Calculated properties

EAM (force field) gives Ag₅Cu₃ (P2/m) (+0.8% (001) biaxial strain) a volume per atom of 15.2 Å3/atom.
SevenNet-l3i5 (machine-learned potential) predicts that FeAl (Pm-3m) (-2% uniaxial strain along [110]) has a volume per atom of 11.7 Å3/atom. In experiments on unstrained FeAl (Pm-3m), the volume is 12.32 Å³/atom (diffraction).